Computed values

According to HSEsol, monoclinic InAl₂P₂As (010) (space group Cm, #8) (8.0 Å film) has a valence band maximum below the vacuum level of 6.02 eV.

At the r2SCAN level, triclinic HfCr₃C₂N₂ (space group P-1, #2) shows a theoretical bandgap energy of 0.00 eV.

At the BLYP+D3 level, Se substituting for S (next to 1 Sb) in a sheet of SbS2 (1 in 20) (remark: doubtful: the cells may differ in a second way, such as a distortion that only some of them made, so their differences needn't come from the stated change) shows an electron affinity of 2.88 eV.

According to BEEF-vdW, orthorhombic CdSnBiSb (space group I2₁2₁2₁, #24) (remark: doubtful: it includes the strain energy of another functional's geometry) has an energy of mixing ΔE_mix (reference states: CdSnBi₂ and CdSnSb₂, both in space group I-42d) of 1.077 meV/atom.

At the HSE06 level, tetragonal Fe₅Ir (110) (space group P4/mmm, #123) (7.9 Å film) shows a workfunction of 4.86 eV.

According to r²SCAN+rVV10, cubic FeRh₂In (space group Fm-3m, #225) has a net spin moment of 1.12 μB per atom.

According to HSE06, a neutral Ta vacancy (next to 2 Pd and 12 Ta) in Ta3Pd2 (space group I4/mmm) (25-atom cell, Pd-rich) (remark: doubtful: it includes the strain energy of another functional's geometry) has a defect formation enthalpy ΔH_f of 2.94 eV.

At the vdW-DF level, orthorhombic NbV₃Mo₂Si₄ (space group Amm2, #38) (remark: doubtful: it includes the strain energy of another functional's geometry) shows a heat of formation of -0.29 eV per atom.

According to rVV10, Nb3W9S16Cl2Te6 (space group P3) (close pair) has a D(E) averaged from about 0.4 eV below to about 0.4 eV above E_F of 0.292 states/eV per atom.

At the PBEsol level, monoclinic V₄Mo₅ (110) (space group C2/m, #12) (3.7 Å film) shows a D(E) averaged from about 0.2 eV below to about 0.2 eV above E_F of 1.252 states/eV per atom.

When NiB (Cmcm) is measured, a = 2.925, b = 7.396, c = 2.966 Å (diffraction, on the paper's own axes). At the r2SCAN level, orthorhombic NiB (nickel monoboride) (space group Cmcm, #63) shows an a-axis lattice constant of 2.920 angstrom, a b lattice parameter of 7.307 angstrom and a c-axis length of 2.962 angstrom.

At the PET-MAD-S 1.6 (machine-learned potential) level, monoclinic Ba₂Au₂Sn (space group C2/m, #12) shows a volume per atom of 30.4 A^3/atom.